DFT results

reidite (ZrSiO4) (space group I41/a)
functional: HSE06
calculated bandgap: 6.04 eV
measured: ZrSiO4 (body-centred tetragonal, I41/amd): band gap 6.5 eV (approximate experimental value)

GaGeTe$_2$ (space group P3m1)
functional: HSE06
calculated bandgap: 0.09 eV

KCuCo3O8 (space group C2/m)
functional: r2SCAN+U
calculated bandgap: 0.85 eV

ThIrC$_6$ (space group Fmmm), treated as non-magnetic
functional: r2SCAN+rVV10
calculated bandgap: 0.00 eV

CsVTe$_2$ (space group I$\bar{4}$m2)
functional: PBE
calculated bandgap: 0.00 eV

Bi$_2$InSe$_4$Cl (space group C2/m)
functional: r2SCAN+rVV10
calculated bandgap: 1.38 eV

MgGaSe$_2$Br (space group P6$_3$mc)
functional: DD-r2SCANH with spin-orbit coupling
calculated bandgap: 2.50 eV

CaCO3 (space group C2)
functional: r2SCAN0
calculated bandgap: 8.16 eV

PrNiO$_3$ (space group Pnma)
functional: r2SCAN+U
remark: 4f levels left out
calculated bandgap: 0.00 eV

DyPtSi (space group P6$_3$/mmc)
functional: PBE
remark: 4f levels left out
calculated bandgap: 0.00 eV

rock-salt argentous fluoride (space group Fm$\bar{3}$m)
functional: HSE06
calculated bandgap: 1.49 eV
measured: band gap 2.8 eV (4.8 K)

stishovite (silicon(IV) oxide) (space group P4$_2$/mnm)
functional: PBE
calculated bandgap: 5.04 eV
measured: optical gap 8.75 eV (single crystal, 290 K, optical absorption threshold)

La$_2$Sb (space group I4/mmm)
functional: r2SCAN+rVV10
calculated bandgap: 0.00 eV
measured: band gap 0 eV (a metal, no gap)

Rb$_2$NiCrCl$_6$ (space group I4/mmm)
functional: r2SCAN+U+rVV10
calculated bandgap: 0.96 eV

AgSiBS$_4$ (space group I$\bar{4}$)
functional: HSE06
calculated bandgap: 3.45 eV

Sr$_2$RuH$_4$ (space group Cmcm)
functional: r2SCANh
calculated bandgap: 0.54 eV